{"formula": "MgCr3Te6", "sg": "#162", "xc": "r²SCAN", "volume [Å³ per atom]": 25.5}
{"formula": "RuPd3P5", "sg": "#7", "xc": "r²SCAN+rVV10", "volume [Å³ per atom]": 15.6}
{"formula": "V3PdAu2", "sg": "C2/m", "xc": "r²SCAN", "volume [Å³ per atom]": 15.4}
{"formula": "TiMn3RuP4", "sg": "#11", "xc": "r²SCAN+rVV10", "volume [Å³ per atom]": 13.5}
{"formula": "AuGa3O6", "sg": "#10", "xc": "r²SCAN", "volume [Å³ per atom]": 10.7}
{"formula": "AuGaHfO3", "sg": "#15", "xc": "r²SCAN", "volume [Å³ per atom]": 13.4}
{"formula": "RuTl3H6", "sg": "R-3m", "xc": "r²SCAN", "volume [Å³ per atom]": 14.3}
{"formula": "SrY2ZnO5", "sg": "#33", "xc": "r²SCAN+rVV10", "volume [Å³ per atom]": 13.3}
{"formula": "ordered Ag3AuTe1.5S0.5", "sg": "#155", "xc": "r²SCAN+rVV10", "volume [Å³ per atom]": 22.2}
{"formula": "Sr4SnO5", "sg": "#129", "xc": "r²SCAN", "volume [Å³ per atom]": 17.7}
{"formula": "MnCoIr2", "sg": "#123", "xc": "r²SCAN", "volume [Å³ per atom]": 13.1}
{"formula": "Lu4O5", "sg": "#147", "xc": "r²SCAN", "volume [Å³ per atom]": 15.0}
{"formula": "ScRh3O6", "sg": "#14", "case": "nonmagnetic calculation", "xc": "r²SCAN", "volume [Å³ per atom]": 10.8}
{"formula": "CaB2H8", "sg": "#53", "xc": "r²SCAN", "volume [Å³ per atom]": 8.0}
{"formula": "LaAuS", "sg": "#62", "xc": "r²SCAN+rVV10", "volume [Å³ per atom]": 25.5}
{"formula": "Ba2RuO6", "sg": "#38", "xc": "r²SCAN", "volume [Å³ per atom]": 14.9}
{"formula": "La2NbO5", "sg": "Cm", "xc": "r²SCAN", "volume [Å³ per atom]": 15.8}
{"formula": "La2NiN2", "sg": "#139", "xc": "r²SCAN", "volume [Å³ per atom]": 17.0}
{"formula": "ordered CuTe0.2S0.8", "sg": "#164", "xc": "r²SCAN+rVV10", "volume [Å³ per atom]": 17.9}
{"formula": "ZnCr2TiN2", "sg": "#194", "xc": "r²SCAN", "volume [Å³ per atom]": 11.0}
{"formula": "Mn5Fe2S8", "sg": "#41", "xc": "r²SCAN", "volume [Å³ per atom]": 21.3}
{"formula": "La2O3", "sg": "#132", "case": "nonmagnetic calculation", "xc": "r²SCAN", "volume [Å³ per atom]": 19.4, "measured": "La2O3 (Ia-3): volume = 18.62 Å³/atom (diffraction)"}
{"formula": "Sc2Co3Si5", "sg": "C2/c", "xc": "r²SCAN", "volume [Å³ per atom]": 13.6}
{"formula": "NiPd2O3", "sg": "#40", "xc": "r²SCAN+U", "volume [Å³ per atom]": 12.0}